| Crystal | Symmetry | Case | Functional | Result | experiment |
|---|---|---|---|---|---|
| monoclinic Ba₂BiTaO₆ | - | -2% uniaxial strain parallel to [001] | BEEF-vdW | volume 16.2 Å³/atom | - |
| Ag3CuPd2Sn2 | Amm2 | - | LDA | density of states within about 0.2 eV of the Fermi level 0.356 states/eV per atom | - |
| Cs3AuSeS | R3c | - | PET-OMAD-S (machine-learned potential) | shear modulus (Hill average) 5.29 GPa; Young's modulus (Hill average) 14.31 GPa; elastic constant C11 22.85 GPa; elastic constant C12 13.49 GPa; elastic constant C13 11.67 GPa; elastic constant C33 25.38 GPa | - |
| TaPd₂In | No. 123 | - | HSE06 | formation energy -0.46 eV/atom | - |
| ScRhPdCd | No. 216 | - | PET-OMat-S (machine-learned potential) | volume 17.2 Å³/atom | - |
| Na₂MoO₂Te₂ | No. 15 | - | r2SCAN | calculated smallest direct gap 1.403 eV | - |
| AgCuAl₂S₄ | No. 82 | - | r2SCAN | density 3.718 g/cm³; mean distance to the nearest neighbour 2.303 Å; lattice constant a 5.487 Å; lattice constant c 10.49 Å; mean distance from the Al site to its 4 nearest neighbours 2.265 Å | - |
| Pb2Fe2OS2F2 | I4/mmm | -1% biaxial strain in the (001) plane | PBEsol+DMFT | largest lasting moment of a d shell in the paramagnet 3.766 μB; largest instantaneous moment of a d shell 3.801 μB | - |
| CdSnSe₂ | No. 123 | in the CdHgSe₂ lattice | HSEsol | density of states within about 0.2 eV of the Fermi level 0.150 states/eV per atom | - |
| rock-salt HfC | Fm-3m | - | PET-OMAD-S (machine-learned potential) | volume 12.2 Å³/atom | - |
| SnCGeSi5 | Pmm2 | - | r2SCAN | lattice constant a 3.779 Å; lattice constant b 7.601 Å; lattice constant c 5.327 Å; density 3.731 g/cm³; mean distance to the nearest neighbour 2.203 Å; shortest distance from Ge to its first shell of neighbours 2.182 Å | - |
| MgMo2O4 | Fd-3m | at 9 GPa | PET-OMAD-S (machine-learned potential) | lowest optical phonon at the zone centre (negative if imaginary) -383.1 cm⁻¹ | - |
| Ta | Im-3m | - | EAM (force field) | volume 18.0 Å³/atom | volume = 18.06 Å³/atom (diffraction) |
| InSbO₄ | No. 14 | - | r2SCAN | density 6.809 g/cm³; mean distance to the nearest neighbour 2.000 Å; lattice constant a 5.756 Å; lattice constant b 4.801 Å; lattice constant c 5.692 Å; β of the conventional cell 111.2 ° | InSbO4 (monoclinic): density = 6.89 g/cm³ |
| InGa₂PSb₂ | No. 119 | - | HSE06 | calculated band gap 0.55 eV | - |
| Ra3CaO4 | Cmmm | - | optPBE-vdW | bulk modulus 68 GPa | - |
| AgZnVO4 | I-4 | +1.6% biaxial strain in the (100) plane, other dimensions held | PBEsol | energy relative to the unstrained cell 3.325 meV/atom; mean in-plane stress, positive in tension 2.165 GPa | - |
| BaPdZn2 | R-3m | - | r2SCAN | calculated band gap 0.00 eV | - |
| AgB | No. 164 | in the PtB lattice | r2SCAN | resistivity times mean free path, ρλ (in the basal plane) 7.713 10⁻¹⁶ Ω m²; resistivity times mean free path, ρλ (along c) 9.175 10⁻¹⁶ Ω m² | - |
| L12 Pd₃Sn | - | biaxial ε∥ = +1.5%, (111) plane | r2SCAN | lowest optical phonon at the zone centre (negative if imaginary) 94.51 cm⁻¹ | - |
| BaPtInSn₂ | No. 44 | - | PBEsol | density of states within about 0.2 eV of the Fermi level 0.400 states/eV per atom; shear modulus (Hill average) 26.69 GPa; Young's modulus (Hill average) 70.66 GPa; Drude plasma energy (mean over directions) 4.001 eV; resistivity times mean free path, ρλ (mean over directions) 20.61 10⁻¹⁶ Ω m²; Poisson's ratio (Hill average) 0.324 | - |
| Cs₂LaBiS₄ | No. 10 | in the Rb₂LaBiS₄ lattice | PBEsol | calculated band gap 1.78 eV | - |
| NbCo₂Pt | No. 225 | - | LAK | density of states within about 0.2 eV of the Fermi level 0.677 states/eV per atom; mean Fermi velocity 3.948 10⁵ m/s; spin polarisation near the Fermi level -2.69 %; largest spin moment on one atom 2.041 μB | - |
| CaMgAgY | No. 216 | +3.6% uniaxial strain parallel to [110] | HSE06 | volume 27.3 Å³/atom | - |